Simulation summary

MACE-MPA-0 (machine-learned potential) run on rhombohedral ordered Cs1.5Li1.5As [R-3m] finished: enthalpy of formation = -0.45 eV per atom
DSH run on tetragonal ordered Ga0.6Al0.4Sb [I-4m2] finished: computed minimum direct band gap = 1.229 eV [observed: Ga0.6Al0.4Sb (alloy, F-43m): band gap = 1.16 eV (300 K, cast ingot, p-type 8.6e17 to 2.8e18 cm-3, optical)]
LAK run on tetragonal Zn3SSe2 [I-4m2] finished: computed minimum direct band gap = 2.548 eV
r2SCAN meta-GGA run on tetragonal Hf2Ge [I4/mcm], (001)-plane biaxial strain: -3% (remark: without LO-TO splitting) finished: highest-frequency Γ mode without LO–TO splitting = 258 cm-1
PET-OMAD-S (machine-learned potential) run on rhombohedral ordered Cd0.4Zn0.6S0.6Te0.4 [R3m] finished: bulk elastic modulus = 55 GPa
HSE06 hybrid DFT run on trigonal V4Ta2C3 [P3m1], in the Ta2Nb4C3 lattice finished: computed band gap = 0.00 eV
r2SCAN meta-GGA run on Mo2Rh3Ni [P-6m2] (remark: doubtful) finished: bulk elastic modulus = 253 GPa
r²SCAN+SOC run on tetragonal Ga2ZnPdSr [I-4m2] finished: average volume per atom = 20.2 Å³ per atom
r2SCAN meta-GGA run on rhombohedral SnHfPb2O6 [R3] finished: ε_s = 11.4
PBEsol+D4 run on tetragonal MgNa2SiSe4 [I-42m] finished: m_h* (harmonic average over directions) = 0.753 mₑ, G_VRH = 14.59 GPa, VRH Young's modulus = 38.14 GPa, C11 = 45.96 GPa, C12 = 26.19 GPa
DFT (PBEsol) run on CaTiF6 [Fm-3m] finished: bulk elastic modulus = 63 GPa [observed: bulk modulus = 29 GPa (powder, 295 K, high-pressure X-ray diffraction)]
RPA@r²SCAN run on rhombohedral V2HfC2 [R-3m] finished: enthalpy of formation = -0.60 eV per atom